Computed values

compound  space group  theory  remark  formation energy [eV per atom]  expt.
Sn$_7$C$_7$Si$_2$  P3m1, trigonal  PBEsol  -  1.04  -
SbOCl  P4/nmm  GAM  -  -1.05  SbOCl (P21/c): formation enthalpy -374 kJ/mol
BiAlPb$_2$O$_6$  I4/m, tetragonal  OFR2  -  -1.50  -
hafnium germanate (HfGeO$_4$)  Cmmm, orthorhombic  SevenNet-0+D3(BJ) (machine-learned potential)  -  -2.64  -
RuRb$_2$I$_6$  Fm$\bar{3}$m, cubic  SCAN+rVV10  doubtful: it includes the strain energy of another functional's geometry  -1.03  -
CuCoRu$_2$Ti$_4$  Amm2, orthorhombic  rev-vdW-DF2  doubtful: it includes the strain energy of another functional's geometry  -0.47  -
Mo$_2$V$_3$HfGe$_4$  Amm2, orthorhombic  PBEsol  -  -0.30  -
Pt$_6$Pd$_2$Ru  Immm, orthorhombic  GAM  doubtful: it includes the strain energy of another functional's geometry  0.06  -
AuIr$_3$  R$\bar{3}$m, rhombohedral  PBEsol  -  0.16  -
Mo$_2$TiS$_4$Te$_2$  P3m1, trigonal  r²SCAN+D3(BJ)  -  -0.86  -
NiFeBaP$_2$  F222, orthorhombic  MACE-MPA-0 (machine-learned potential)  -  -0.80  -
Mo$_6$Ta  I4/mmm, tetragonal  PBEsol  -  -0.08  -
BaAg2ZnSb  Imm2  PBEsol  -  -0.34  -
AgCo$_4$Rh$_3$  Cm, monoclinic  PET-OMat-S (machine-learned potential)  -  0.15  -
IrNi$_5$  P4/mmm, tetragonal  MACE-MPA-0 (machine-learned potential)  -  0.04  -
C6H7IO3  P1  rVV10  -  -0.26  -
Al$_2$InBP$_4$  Imm2, orthorhombic  HSE06  doubtful: it includes the strain energy of another functional's geometry  0.01  -
Sn$_2$Zn$_2$SrBa  P$\bar{3}$m1, trigonal  PBEsol  -  -0.55  -
YCaB$_2$O$_6$  R$\bar{3}$, rhombohedral  PBEsol  -  -2.81  -
cubic ScK$_3$F$_6$  -  LDA  -  -3.45  -
Cd$_3$Pb$_3$SSe$_5$  P3m1, trigonal  TPSS  doubtful: it includes the strain energy of another functional's geometry  -0.55  -
Ba2GaBi2  Cmc21  PET-MAD-S 1.6 (machine-learned potential)  -  -0.85  -
Pb3Cd2Se5  R-3m  PBEsol  -  -0.51  -
HfNi  R$\bar{3}$m, rhombohedral  WC  doubtful: it includes the strain energy of another functional's geometry  -0.15  HfNi (Cmcm): formation enthalpy -96.7 kJ/mol (by direct synthesis calorimetry)